First-principles data

Experiment gives AlP (F-43m) a zone-centre TO phonon of 13.2 THz, or 440.3 cm⁻¹.
Task: estimate the SevenNet-l3i5 (machine-learned potential) result for cubic aluminum monophosphide (remark: without LO-TO splitting).
Answer: highest optical phonon frequency at Γ 394 cm-1

Q: What does PBEsol give for InGa2AlAs4 (P-4m2) (uniaxial [100] strain of -3.6%) (remark: without LO-TO splitting)?
A: The highest optical phonon frequency at Γ is 376 cm-1.

Q: What does PBE give for CsCl-type TiFe (ε_biax = +3.6% in the (001) plane, all other strains zero) (remark: without LO-TO splitting)?
A: The highest optical phonon frequency at Γ is 211 cm-1.

Q: What does PET-OMat-S (machine-learned potential) give for Cu3Au-type PtNi3 (external pressure of 2 GPa) (remark: without LO-TO splitting)?
A: The highest optical phonon frequency at Γ is 260 cm-1.

Task: estimate the PET-MAD-S 1.6+D3(BJ) (machine-learned potential) result for Sc2GaY3N6 (Cm) (remark: without LO-TO splitting).
Answer: highest optical phonon frequency at Γ 695 cm-1

Task: estimate the r²SCAN+D3(BJ)-ATM result for WMoS2Se2 (P-6m2) (remark: without LO-TO splitting).
Answer: highest optical phonon frequency at Γ 429 cm-1

Task: estimate the MACE-MPA-0 (machine-learned potential) result for SrPbZr2O6 (Pmm2) (remark: without LO-TO splitting).
Answer: highest optical phonon frequency at Γ 719 cm-1

Q: What does GFN1-xTB (tight binding) give for Zr2S3Se (P3m1) (remark: doubtful: it relaxed to a cell whose proportions differ from the given one's by over 8%; without LO-TO splitting)?
A: The highest optical phonon frequency at Γ is 330 cm-1.

Q: What does AM05 give for BeCd3Se2Te2 (P3m1) (remark: doubtful; without LO-TO splitting)?
A: The highest optical phonon frequency at Γ is 485 cm-1.

Task: estimate the MACE-MPA-0 (machine-learned potential) result for Ga7SbAs8 (Pm) (remark: without LO-TO splitting).
Answer: highest optical phonon frequency at Γ 246 cm-1

Experiment gives SiO2 (P42/mnm) a highest zone-centre phonon of 966.2 cm⁻¹ (Raman).
Q: What does PBE+D3 give for SiO2 (R32) (remark: without LO-TO splitting)?
A: The highest optical phonon frequency at Γ is 1128 cm-1.

Q: What does PBEsol give for In2GaSb3 (Imm2) (uniaxial [100] strain of +2.4%) (remark: without LO-TO splitting)?
A: The highest optical phonon frequency at Γ is 204 cm-1.

Task: estimate the MACE-MPA-0+D3(BJ) (machine-learned potential) result for CaSrSn2O6 (Amm2) (remark: without LO-TO splitting).
Answer: highest optical phonon frequency at Γ 764 cm-1

Q: What does PBE give for BC2N (Pmm2) (remark: without LO-TO splitting)?
A: The highest optical phonon frequency at Γ is 1214 cm-1.

Q: What does PET-OMAD-S (machine-learned potential) give for ZrMoSi4 (Cmme) (remark: without LO-TO splitting)?
A: The highest optical phonon frequency at Γ is 359 cm-1.

Q: What does vdW-DF-C09 give for MgZn2O3 (I-4m2) (-2.4% isotropic strain within the (001) plane) (remark: without LO-TO splitting)?
A: The highest optical phonon frequency at Γ is 625 cm-1.